First-principles data

NaHf2N3 (P-3m1) by DFT-PBEsol -> volume 13 Å³ per atom
TiGeSi2O8 (Immm), -1.6% biaxial strain in the (001) plane by DFT-PBEsol -> lowest optical phonon at the zone centre (negative if imaginary) 104.3 cm⁻¹, mean electronic relative permittivity 4.743, long-wavelength refractive index (mean over directions) 2.178
Li2MnSnSe4 (I-4), +3% biaxial strain in the (001) plane by PBEsol+DMFT -> largest lasting moment of a d shell in the paramagnet 4.811 μB, largest instantaneous moment of a d shell 4.831 μB
CaC2N2S2 (C2/c) by MACE-MPA-0+D3(BJ) (machine-learned potential) -> volume 17 Å³ per atom [lab value: volume = 17.37 Å³/atom (diffraction)]
Hf3Se2Te4 (P-3m1) by rVV10 -> density of states within about 0.2 eV of the Fermi level 0.276 states/eV per atom, shear modulus (Hill average) 20.01 GPa, Young's modulus (Hill average) 49.37 GPa, elastic constant C11 81.10 GPa, elastic constant C12 16.16 GPa, elastic constant C13 13.51 GPa
GaAlBAs3 (P3m1), -3% biaxial strain in the (0001) plane by DFT-PBEsol -> volume 19 Å³ per atom
ordered Rb0.75K0.25I (Cmmm) by DFT-PBEsol -> mean electronic relative permittivity 2.888, long-wavelength refractive index (mean over directions) 1.700
Y3AsTe2 (P-3m1) by TM -> volume 27 Å³ per atom
Ti3V3MoW2Co3 (Imm2) by DFT-PBEsol -> bulk modulus 221 GPa
NaCaAt3 (P6_3/mmc), at 1 GPa by DFT-PBEsol -> volume 42 Å³ per atom
Sc2SbBi (P6_3/mmc) by DFT-PBEsol (remark: without LO-TO splitting) -> top optical phonon 245 cm⁻¹
TaIr2Cu (I4/mmm) by DFT-PBEsol -> elastic constant C13 259.6 GPa, elastic constant C33 388.9 GPa, elastic constant C44 156.1 GPa, Poisson's ratio (Hill average) 0.323, longitudinal speed of sound in a polycrystal 4.941 km/s, transverse speed of sound in a polycrystal 2.526 km/s
W3SnSe4Te4 (Pmm2), on the lattice of W3VSe4Te4 by DFT-PBEsol -> calculated band gap 0.0 eV
CrNi5 (P-62m) by MEAM (force field) -> volume 11 Å³ per atom
γ-TaNO, -4.5% uniaxial strain along [001], other dimensions held by HISS+SOC -> calculated smallest direct gap 4.215 eV [lab value: unstrained TaNO (C2/m): smallest direct gap = 2.59 eV (powder, optical)]
GaSbSe4 (P-42c) by r2SCAN+D3(BJ) -> volume 31 Å³ per atom
ordered Al1.5In0.5S3 (R3) by DFT-PBEsol -> volume 18 Å³ per atom
CaCdOTe (P6_3mc) by MACE-MPA-0+D3(BJ) (machine-learned potential) -> elastic constant C44 24.73 GPa, Poisson's ratio (Hill average) 0.318, longitudinal speed of sound in a polycrystal 3.949 km/s, transverse speed of sound in a polycrystal 2.042 km/s, elastic Debye temperature 238.7 K
Ti2Pb (Cmcm) by SG4 -> volume 19 Å³ per atom
HfVO4 (I4_1md) by DFT-HSE06 -> largest spin moment on one atom 0.852 μB
MoGe (P4/nmm) by rSCAN -> volume 15 Å³ per atom
gamma-TiCu, +3% shear strain between [100] and [001] by DFT-r2SCAN -> mean distance to the nearest neighbour 2.551 Å, shortest distance from Cu to its first shell of neighbours 2.508 Å, longest distance from Cu to its first shell of neighbours 2.716 Å
Pb5SnS5Te (P3m1) by DFT-r2SCAN -> lowest optical phonon at the zone centre (negative if imaginary) 17.80 cm⁻¹
ordered CuBS0.5Se1.5 (C2) by DFT (LDA) -> volume 16 Å³ per atom